Simulation summary

With r2SCAN+rVV10 shifted to the HSE06 gap, we obtain for Cs4Y3UTe8 (space group R-3m) a refractive index at long wavelengths of 2.42, an electronic permittivity of 5.84, a refractive index at 589 nm of 2.41, a birefringence at long wavelengths of 0.146, a birefringence at 589 nm of 0.019 and an onset of direct absorption at 1 per μm of 1.30 eV.
With r2SCAN+rVV10 shifted to the HSE06 gap, we obtain for Rb2KGaCl6 (space group P-3m1) a refractive index at long wavelengths of 1.60, an electronic permittivity of 2.57, a refractive index at 589 nm of 1.62, a birefringence at long wavelengths of 0.003, a birefringence at 589 nm of 0.003 and a Abbe number of 42.
Calculations on RbIn2AcCl6 (space group R3) with r2SCAN+rVV10 shifted to the HSE06 gap yield a refractive index at long wavelengths of 1.88, an electronic permittivity of 3.53, a refractive index at 589 nm of 1.94, a birefringence at long wavelengths of 0.005, a birefringence at 589 nm of 0.011 and a Abbe number of 19.
Calculations on KSr2TaO5 (space group Immm) with r2SCAN shifted to the HSE06 gap yield a refractive index at long wavelengths of 1.88, an electronic permittivity of 3.52, a refractive index at 589 nm of 1.91, a birefringence at long wavelengths of 0.064, a birefringence at 589 nm of 0.068 and a Abbe number of 34.
With r2SCAN shifted to the HSE06 gap, we obtain for La2AgCuO2S2 (space group P-4m2) a refractive index at long wavelengths of 2.46, an electronic permittivity of 6.05, a refractive index at 589 nm of 2.60, a birefringence at long wavelengths of 0.044, a birefringence at 589 nm of 0.064 and an onset of direct absorption at 1 per μm of 2.66 eV.
With r2SCAN+rVV10 shifted to the HSE06 gap, we obtain for Ga4Se3S (space group P63mc) a refractive index at long wavelengths of 2.63, an electronic permittivity of 6.91, a refractive index at 589 nm of 2.85, a birefringence at long wavelengths of 0.050, a birefringence at 589 nm of 0.067 and an onset of direct absorption at 1 per μm of 2.21 eV. When Ga4Se3S (alloy, P-6m2) is measured, the refractive index is 2.78 (in the basal plane, 300 K, near-normal reflectance).
With r2SCAN shifted to the HSE06 gap + SOC, we obtain for K2PbCl2F2 (space group I4/mmm) a refractive index at long wavelengths of 1.70, an electronic permittivity of 2.88, a refractive index at 589 nm of 1.74, a birefringence at long wavelengths of 0.109, a birefringence at 589 nm of 0.118 and a Abbe number of 19.
Calculations on Rb2BeSe2 (space group Ibam) with r2SCAN+rVV10 shifted to the HSE06 gap yield a refractive index at long wavelengths of 2.01, an electronic permittivity of 4.04, a refractive index at 589 nm of 2.09, a birefringence at long wavelengths of 0.064, a birefringence at 589 nm of 0.072 and a Abbe number of 18.
With r2SCAN shifted to the HSE06 gap, we obtain for TiTcIrSn (space group F-43m) a refractive index at long wavelengths of 4.83, an electronic permittivity of 23.3, a refractive index at 589 nm of 5.81, an onset of direct absorption at 1 per μm of 0.96 eV, a theoretical onset above band gap of 0.17 eV and an onset of direct absorption at 10 per μm of 1.81 eV.
Calculations on Cs2TlRuF6 (space group Fm-3m) with r2SCAN shifted to the HSE06 gap yield a refractive index at long wavelengths of 1.66, an electronic permittivity of 2.76, a refractive index at 589 nm of 1.68, an onset of direct absorption at 1 per μm of 4.40 eV, a theoretical onset above band gap of 1.70 eV and an onset of direct absorption at 10 per μm of 6.42 eV.
With r2SCAN shifted to the HSE06 gap, we obtain for Sr2Fe2OSe2F2 (space group I4/mmm) a refractive index at long wavelengths of 2.12, an electronic permittivity of 4.49, a refractive index at 589 nm of 2.19, a birefringence at long wavelengths of 0.159, a birefringence at 589 nm of 0.203 and a Abbe number of 18.
Calculations on KScW2O8 (space group C2/c) with r2SCAN shifted to the HSE06 gap yield a refractive index at long wavelengths of 2.14, an electronic permittivity of 4.57, a refractive index at 589 nm of 2.20, a birefringence at long wavelengths of 0.071, a birefringence at 589 nm of 0.080 and a Abbe number of 26.
Calculations on BiGaO3 (space group Pnma) with r2SCAN shifted to the HSE06 gap yield a refractive index at long wavelengths of 2.41, an electronic permittivity of 5.80, a refractive index at 589 nm of 2.50, a birefringence at long wavelengths of 0.039, a birefringence at 589 nm of 0.044 and a Abbe number of 20.
With r2SCAN+rVV10 shifted to the HSE06 gap, we obtain for Cd(OH)2 (space group P-3m1) a refractive index at long wavelengths of 1.75, an electronic permittivity of 3.07, a refractive index at 589 nm of 1.78, a birefringence at long wavelengths of 0.083, a birefringence at 589 nm of 0.104 and a Abbe number of 35. Experimentally, it has a refractive index of 1.7 (at 589 nm, least principal value).
With r2SCAN+U shifted to the HSE06 gap, we obtain for KNa2CrO4 (space group I222) a refractive index at long wavelengths of 1.73, an electronic permittivity of 3.00, a refractive index at 589 nm of 1.77, a birefringence at long wavelengths of 0.032, a birefringence at 589 nm of 0.048 and an onset of direct absorption at 1 per μm of 2.61 eV.
With r2SCAN+U shifted to the HSE06 gap, we obtain for PbV6O11 (space group Cc) a refractive index at long wavelengths of 2.71, an electronic permittivity of 7.35, a refractive index at 589 nm of 3.04, a birefringence at long wavelengths of 0.160, a birefringence at 589 nm of 0.219 and an onset of direct absorption at 1 per μm of 1.70 eV.
With r2SCAN shifted to the HSE06 gap, we obtain for rubidium fluorosilicate (Rb2SiF6) (space group Fm-3m) a refractive index at long wavelengths of 1.38, an electronic permittivity of 1.91, a refractive index at 589 nm of 1.39, a Abbe number of 130, an onset of direct absorption at 1 per μm of 10.23 eV and a theoretical onset above band gap of 0.66 eV. As measured, Rb2SiF6 (Fm-3m) has a refractive index of 1.3534 (at 589 nm).
Calculations on CaCuScTe2Se (space group Cmcm) with r2SCAN shifted to the HSE06 gap yield a refractive index at long wavelengths of 3.07, an electronic permittivity of 9.41, a refractive index at 589 nm of 3.60, a birefringence at long wavelengths of 0.123, a birefringence at 589 nm of 0.127 and an onset of direct absorption at 1 per μm of 1.45 eV.
Calculations on SrZnV(PO4)2 (space group P-1) with r2SCAN+U shifted to the HSE06 gap yield a refractive index at long wavelengths of 1.72, an electronic permittivity of 2.95, a refractive index at 589 nm of 1.73, a birefringence at long wavelengths of 0.032, a birefringence at 589 nm of 0.034 and a Abbe number of 59.
With r2SCAN shifted to the HSE06 gap, we obtain for Y(SH)S (space group P2_1/m) a refractive index at long wavelengths of 2.28, an electronic permittivity of 5.22, a refractive index at 589 nm of 2.39, a birefringence at long wavelengths of 0.086, a birefringence at 589 nm of 0.103 and a Abbe number of 16.
Calculations on K2PbSnBr6 (space group R3) with r2SCAN shifted to the HSE06 gap + SOC yield a refractive index at long wavelengths of 2.10, an electronic permittivity of 4.43, a refractive index at 589 nm of 2.37, a birefringence at long wavelengths of 0.027, a birefringence at 589 nm of 0.045 and an onset of direct absorption at 1 per μm of 1.93 eV.
With r2SCAN shifted to the HSE06 gap, we obtain for Cs2KNpO5 (space group Immm) a refractive index at long wavelengths of 1.87, an electronic permittivity of 3.49, a refractive index at 589 nm of 1.92, a birefringence at long wavelengths of 0.043, a birefringence at 589 nm of 0.037 and a Abbe number of 21.
Calculations on aluminum oxyfluoride (AlOF) (space group P4_12_12) with r2SCAN shifted to the HSE06 gap yield a refractive index at long wavelengths of 1.53, an electronic permittivity of 2.34, a refractive index at 589 nm of 1.54, a birefringence at long wavelengths of 0.018, a birefringence at 589 nm of 0.018 and a Abbe number of 98.
With r2SCAN shifted to the HSE06 gap, we obtain for BaTiS3 (space group Cc) a refractive index at long wavelengths of 2.83, an electronic permittivity of 8.03, a refractive index at 589 nm of 3.12, a birefringence at long wavelengths of 0.355, a birefringence at 589 nm of 0.573 and an onset of direct absorption at 1 per μm of 1.55 eV. Experiment gives BaTiS3 (P63/mmc) a refractive index of 2.61 (in the basal plane, polarised FTIR with ellipsometry). Experiment gives BaTiS3 (hexagonal, P63cm) a size of the birefringence of 0.76 (single crystal, maximum value).